Simulation summary

When rhombohedral InSe is calculated with r2SCAN+D3(BJ), the cell volume per atom is 29.6 Å³/atom. In the lab, VCoSi (Pnma) shows a volume of 12.23 Å³/atom (293 K, diffraction). When VCoSi (vanadium cobalt silicide) (Pnma) is calculated with DFT-r2SCAN, the cell volume per atom is 11.8 Å³/atom. When In₂GaP₂As (I4̄m2) is calculated with DFT-HSE06, the cell volume per atom is 24.7 Å³/atom. We ran DFT-PBEsol on Mg2CdHgTeSe3 (P1) and found that its cell volume per atom is 28.8 Å³/atom. When Co₂TeO₃Cl₂ (P2₁/m) is calculated with rVV10 (remark: doubtful: it relaxed to a cell whose proportions differ from the given one's by over 8%), the cell volume per atom is 17.2 Å³/atom. When CsLi₃Ta₄S₁₂ (cesium lithium tantalum sulfide) (Im3̄) is calculated with DFT-HSE06, the cell volume per atom is 19.7 Å³/atom. We ran PET-OMAD-S (machine-learned potential) on Mg3RhCu2 (P-3m1) and found that its cell volume per atom is 14.9 Å³/atom. When LaRh₃In₄ intermetallic (Im3̄m) is calculated with DFT-PBEsol, the cell volume per atom is 19.5 Å³/atom. When Co2NiPt7Pd2 (I4mm) is calculated with PET-OMat-S (machine-learned potential), the cell volume per atom is 14.5 Å³/atom. Measurements on EuCrO4 (I41/amd) find a volume of 13.76 Å³/atom (diffraction). When EuCrO4 (I41/amd) is calculated with DFT-r2SCAN, the cell volume per atom is 14.3 Å³/atom. Experiment gives SrAuSn (Pnma) a volume of 25.91 Å³/atom (diffraction). We ran DFT-HSE06 on SrAuSn (P-6m2) and found that its cell volume per atom is 27.1 Å³/atom. We ran DFT-r2SCAN on Ba₂LuInO₅ (barium lutetium indium oxide) (Cm) and found that its cell volume per atom is 17.5 Å³/atom. We ran DFT-r2SCAN on Ta₆C₅ (tantalum carbide) (C2/m) and found that its cell volume per atom is 12.0 Å³/atom. We ran r2SCAN+D3(BJ)-ATM on In₂Al₂Te₅S (Cm) and found that its cell volume per atom is 31.1 Å³/atom. Measurements on AgInSe2 (I-42d) find a volume of 27.27 Å³/atom (diffraction). When AgInSe2 (Pna21) is calculated with DFT-r2SCAN, the cell volume per atom is 28.1 Å³/atom. We ran DFT-r2SCAN on CdMgZn4Te6 (Cm) and found that its cell volume per atom is 30.5 Å³/atom. When Ba₂YTaO₆ (barium yttrium tantalum oxide) (I4/m) is calculated with MACE-MPA-0 (machine-learned potential), the cell volume per atom is 15.6 Å³/atom. We ran PET-OMat-S (machine-learned potential) on ScInAl intermetallic (P6̄m2) and found that its cell volume per atom is 20.7 Å³/atom. When Y2MnAsO8 (I-4m2) is calculated with DFT-PBEsol, the cell volume per atom is 13.0 Å³/atom. When V₂GaB (vanadium gallium boride) (R3m) is calculated with DFT-PBEsol, the cell volume per atom is 12.3 Å³/atom. We ran MACE-MPA-0 (machine-learned potential) on Ag₈Ga₂Sb (silver gallium antimonide) (C2/m) and found that its cell volume per atom is 18.5 Å³/atom. We ran PET-MAD-S 1.6 (machine-learned potential) on WPd₄ intermetallic (R3̄m) and found that its cell volume per atom is 15.1 Å³/atom. When ordered Sn₀.₁₂₅Ge₀.₇₅Si₀.₁₂₅ (I4̄) is calculated with DFT-r2SCAN, the cell volume per atom is 23.8 Å³/atom. We ran PET-OMAD-S (machine-learned potential) on CdHg₄SeTe₄ (Imm2) and found that its cell volume per atom is 33.4 Å³/atom.